Calculated properties

Compound	Space group	System	lab value	Theory	Volume [Å³/atom]
ordered ZnS$_{0.5}$Se$_{0.5}$	Pmm2, orthorhombic	-	-	Stillinger-Weber (force field)	21
Cs$_{2}$ZnH$_{4}$	I4/mmm, tetragonal	-	-	PBEsol	17
Bi$_{3}$AsSe$_{6}$	R3m, rhombohedral	-	-	r2SCAN+D3(BJ)	27
CsNa2I3	P-3m1	-	-	r²SCAN	41
ZrPt$_{2}$Se$_{5}$Te	Cm, monoclinic	-	-	SCAN+rVV10	24
PdIn	P2$_{1}$3, cubic	-	-	CHGNet 0.3.0 (machine-learned potential)	19
BeHgZn3S5	R3m	-	-	r²SCAN	20
MnP-type NiSi	Pnma	+1.5% biaxial strain in the (001) plane	unstrained NiSi (Pnma): volume 12.10 Å³/atom (diffraction)	LAK	12
SrAu$_{2}$Ga	R-3m, rhombohedral	-	-	LDA	22
ZrVRu2	P4/mmm	-	-	optB86b-vdW	15
Sn$_{2}$HfGeN$_{4}$	Cm, monoclinic	-	-	r2SCAN-L	15
GaSnO$_{2}$	R-3m, rhombohedral	-	-	LDA	13
BaLuCu2Ge2	P-3m1	-	-	PET-OMat-S (machine-learned potential)	22
SrNiAuZn$_{2}$	Cmcm, orthorhombic	-	-	HSEsol	19
MgSbSe$_{2}$I	C2/m, monoclinic	+0.8% uniaxial strain along [100]	-	r²SCAN	29
ordered Mg$_{0.4}$Zn$_{0.6}$S	Imm2, orthorhombic	-	-	PET-OMAD-S (machine-learned potential)	20
ordered LuGaPSb$_{0.5}$As$_{0.5}$	P2, monoclinic	-	-	r2SCAN+rVV10	23
Nb$_{2}$Au	I4/mcm, tetragonal	-	-	r²SCAN	18
In2Ga2AlSb5	I-4m2	-	-	rev-vdW-DF2	33
SrSnSb$_{2}$O$_{8}$	C2/m, monoclinic	-	-	SevenNet-l3i5 (machine-learned potential)	16
BaBiO$_{3}$	R3, rhombohedral	-	BaBiO3 (C2/m): volume 16.42 Å³/atom (diffraction)	r2SCAN+D4	18
Sr$_{2}$PtZn	R3m, rhombohedral	-	-	PBEsol	32
BaPb$_{2}$F$_{6}$	Immm, orthorhombic	-	-	r2SCAN+rVV10	18
BaSrAl3GaO8	P3	-	-	r2SCAN+D4	14